{"formula": "TaAlBa2O6", "sg": "Fm-3m", "case": "Fm-3m starting geometry", "xc": "r2SCAN+D3(BJ)", "formation energy [eV per atom]": -3.35}
{"formula": "TiPdZn2", "sg": "Fm-3m", "xc": "PBEsol", "formation energy [eV per atom]": -0.41}
{"formula": "InGaSb2", "sg": "R-3m", "xc": "r2SCAN", "formation energy [eV per atom]": 0.02}
{"formula": "Pb2SnCGe2", "sg": "P3m1", "xc": "vdW-DF-C09", "formation energy [eV per atom]": 0.74}
{"formula": "Ni2PdCoGe4", "sg": "Pm", "xc": "MACE-MPA-0 (machine-learned potential)", "formation energy [eV per atom]": -0.32}
{"formula": "Li2Ta", "sg": "Cmmm", "xc": "PBEsol", "formation energy [eV per atom]": 0.45}
{"formula": "Cu7InO4", "sg": "C2/m", "xc": "revTPSS", "remark": "doubtful: it includes the strain energy of another functional's geometry", "formation energy [eV per atom]": -0.25}
{"formula": "chalcocyanite (CuSO4)", "xc": "PBEsol", "formation energy [eV per atom]": -1.15, "experiment": "formation enthalpy -184.36 kcal/mol, or -1.3324 eV/atom (chalcocyanite)"}
{"formula": "AsSb3Se3Te3", "sg": "Cm", "xc": "LDA", "remark": "doubtful: it includes the strain energy of another functional's geometry", "formation energy [eV per atom]": -0.08}
{"formula": "In2PSb", "sg": "P3m1", "xc": "PBE+D3(BJ)", "formation energy [eV per atom]": -0.07}
{"formula": "full-Heusler Co2MnSi", "xc": "PBE", "remark": "doubtful: it includes the strain energy of another functional's geometry", "formation energy [eV per atom]": -0.41, "experiment": "formation enthalpy -169 kJ/mol (at 298 K, by direct synthesis calorimetry)"}
{"formula": "A15 V3Ga", "sg": "Pm-3n", "xc": "PBE", "remark": "doubtful: it includes the strain energy of another functional's geometry", "formation energy [eV per atom]": -0.18}
{"formula": "ZrSi2CGe2", "sg": "Cm", "xc": "PBE", "formation energy [eV per atom]": 0.12}
{"formula": "Sn2CaO3", "sg": "P4/nmm", "xc": "LDA", "remark": "doubtful: it includes the strain energy of another functional's geometry", "formation energy [eV per atom]": -1.95}
{"formula": "Ir3PtGe4", "sg": "Pm", "xc": "PBEsol", "formation energy [eV per atom]": -0.41}
{"formula": "Fe2CoPd", "sg": "P2/m", "xc": "PET-OMat-S (machine-learned potential)", "formation energy [eV per atom]": 0.06}
{"formula": "AlScY2O6", "sg": "P-6m2", "xc": "LDA", "formation energy [eV per atom]": -3.76}
{"formula": "ZnCdS2", "sg": "P-6m2", "xc": "rev-vdW-DF2", "formation energy [eV per atom]": -0.46}
{"formula": "ZrMgSb2", "sg": "R-3m", "xc": "PBEsol", "formation energy [eV per atom]": -0.43}
{"formula": "GaY2LaO6", "sg": "P3m1", "xc": "PBEsol", "formation energy [eV per atom]": -3.00}
{"formula": "calcite-type ScBO3", "sg": "R-3c", "xc": "PBEsol", "formation energy [eV per atom]": -3.09}
{"formula": "IrPtSi2", "sg": "Pmn21", "xc": "PBE", "remark": "doubtful: it includes the strain energy of another functional's geometry", "formation energy [eV per atom]": -0.72}
{"formula": "SnSb", "sg": "P4/mmm", "xc": "PBE", "formation energy [eV per atom]": 0.02}
{"formula": "MoZrN2", "sg": "P-3m1", "xc": "LDA", "remark": "doubtful: it includes the strain energy of another functional's geometry", "formation energy [eV per atom]": -1.26}